First-principles data

| crystal | space group | measured | functional | volume [Å³/atom] |
|---|---|---|---|---|
| Zr6MoPd | I4/mmm, No. 139 | - | r2SCAN meta-GGA | 20.8 |
| Nb6Al7 | R-3m | - | r2SCAN meta-GGA | 16.3 |
| CsCo2P2 | I4/mmm, No. 139 | - | r2SCAN meta-GGA | 19.7 |
| HfGaGe | Cmcm, No. 63 | - | r2SCAN meta-GGA | 17.6 |
| BaPaPO2 | P4mm, No. 99 | - | r2SCAN meta-GGA | 21.6 |
| La2Fe9Al | Cmmm, No. 65 | - | r2SCAN meta-GGA | 15.9 |
| RbCuAsSe3 | P21/m, No. 11 | - | r2SCAN+rVV10 | 25.9 |
| Ni3GeS4 | C2, No. 5 | - | r2SCAN meta-GGA | 17.1 |
| Zr5AlSn3 | P63/mcm | volume = 21.16 Å³/atom (diffraction) | r2SCAN meta-GGA | 21.5 |
| Zr4FeGa | P4/mcc, No. 124 | - | r2SCAN meta-GGA | 19.8 |
| Sc2CoAl3 | P63/mmc | - | r2SCAN meta-GGA | 16.5 |
| TiTa5 | P21/m, No. 11 | - | r2SCAN meta-GGA | 17.9 |
| Rb12O5F2 | C2/m, No. 12 | - | r2SCAN+rVV10 | 25.5 |
| SrPdIO6 | C2, No. 5 | - | r2SCAN meta-GGA | 14.4 |
| CuGe3As4 | Pmn21 | - | r2SCAN meta-GGA | 22.4 |
| C4H12N2NiO6S2 | P21/c, No. 14 | volume = 9.00 Å³/atom (293 K, diffraction) | r2SCAN+rVV10 | 8.6 |
| Ca2MgSn8 | P4/mmm, No. 123 | - | r2SCAN meta-GGA | 27.0 |
| BaSn4Bi | Immm, No. 71 | - | r2SCAN meta-GGA | 31.9 |
| ScMg4Ag | P4/mmm | - | r2SCAN meta-GGA | 21.2 |
| Fe2ScCl8 | Cm, No. 8 | - | r2SCAN+U+rVV10 | 25.9 |
| C6H2Cl3NO2 | P-1, No. 2 | volume = 14.80 Å³/atom (293 K, diffraction) | r2SCAN+rVV10 | 13.8 |
| RbYTiS4 | P21/m, No. 11 | - | r2SCAN+rVV10 | 26.6 |
| CaPd9Sn2 | P4/mmm, No. 123 | - | r2SCAN meta-GGA | 16.4 |
| Sc4NiTe | Pnma, No. 62 | - | r2SCAN meta-GGA | 21.1 |
| AuZn11In | C2/m | - | r2SCAN meta-GGA | 16.0 |
| Hf2CrGe2 | P4/mbm, No. 127 | - | r2SCAN meta-GGA | 17.4 |
| NaAgPbBr4 | Imma, No. 74 | - | r2SCAN+rVV10 | 31.2 |
| AgBiSeF2 | Cmcm, No. 63 | - | r2SCAN meta-GGA | 21.7 |
| Cs3GeSe3 | C2/c, No. 15 | volume = 37.58 Å³/atom (293 K, diffraction) | r2SCAN+rVV10 | 36.8 |
| Y3Ga2 | P4/mbm, No. 127 | - | r2SCAN meta-GGA | 25.4 |
| MgInMoF6 | P-31c, No. 163 | - | r2SCAN+U | 16.9 |
| LaMgOsO6 | P312, No. 149 | - | r2SCAN meta-GGA | 13.3 |